Calculated properties

We ran HISS on KCd₂InSe₂S₂ in Fmm2 and found that its volume per atom is 28.9 Å^3/atom.
We ran WC on Cs₂La₂SSe₃ in P3m1 (-0.75% equibiaxial strain in (0001)) and found that its volume per atom is 33.7 Å^3/atom.
When Sn₅C in P3m1 is calculated with WC, the volume per atom is 28.0 Å^3/atom.
We ran PBEsol on HgBiOTe in Cmme (at 1.5 gigapascals) and found that its volume per atom is 22.5 Å^3/atom.
We ran MACE-MPA-0 (machine-learned potential) on Ba₂CuO₃ in Immm (+1.5% equibiaxial strain in (001)) and found that its volume per atom is 17.9 Å^3/atom.
We ran HSE06 on WMoGe₄ in C2/m and found that its volume per atom is 14.9 Å^3/atom.
We ran vdW-DF-cx on Zn₃S₂Se in R3m and found that its volume per atom is 20.5 Å^3/atom.
When potassium tribromide in R3̄m is calculated with r²SCANh, the volume per atom is 46.8 Å^3/atom.
When Mg₂Ga₂O₅ in R3m is calculated with MACE-MPA-0+D3(BJ) (machine-learned potential), the volume per atom is 11.1 Å^3/atom.
We ran r²SCAN+D3(BJ) on InSiTe₃ in P3̄1m (+2.4% equibiaxial strain in (0001)) and found that its volume per atom is 32.3 Å^3/atom.
When niobium pentoxide in Pmmn is calculated with HSE06+D3(BJ), the volume per atom is 13.7 Å^3/atom. In the lab, Nb2O5 (C2/c) shows a volume of 11.91 Å³/atom (diffraction).
We ran PBEsol on Nb₂Ni₃RhAl₆ in I4mm (at 10 gigapascals) and found that its volume per atom is 12.8 Å^3/atom.
We ran vdW-DF2 on Hf₂PdSb₃ in P4̄m2 and found that its volume per atom is 24.5 Å^3/atom.
We ran r²SCAN-L on Hf₃Zn₂In in P4/mmm and found that its volume per atom is 19.0 Å^3/atom.
We ran BEEF-vdW on TiTa2W3 in P2/m and found that its volume per atom is 16.8 Å^3/atom.
When V₃Mo₃Ge₂Si in P6̄2m is calculated with r²SCAN+SOC, the volume per atom is 14.4 Å^3/atom.
When dicobalt silicide in Fm3̄m (-2% equibiaxial strain in (001)) is calculated with OFR2, the volume per atom is 11.6 Å^3/atom. As measured, unstrained Co2Si (Pnma) has a volume of 10.89 Å³/atom (diffraction).
When Ge5Si3 in Cm (-2% biaxial strain in the (010) plane) is calculated with PET-OMat-S (machine-learned potential), the volume per atom is 21.7 Å^3/atom.
We ran r²SCAN+D3(BJ)-ATM on Cs2SeF2Br3Cl in Fmm2 and found that its volume per atom is 31.2 Å^3/atom.
When Zr₅TiSn₂ in I4/mmm is calculated with PET-OMat-S (machine-learned potential), the volume per atom is 21.7 Å^3/atom.
When Y2OSeF2 in R-3m is calculated with r2SCAN, the volume per atom is 15.6 Å^3/atom.
We ran PET-OMat-S (machine-learned potential) on Be₂SnSiAs₄ in I4̄ and found that its volume per atom is 21.0 Å^3/atom.
When HfPd₂Al in I4/mmm is calculated with LAK, the volume per atom is 16.9 Å^3/atom.
When Ba₄SbBiO in I4mm is calculated with mBEEF, the volume per atom is 37.6 Å^3/atom.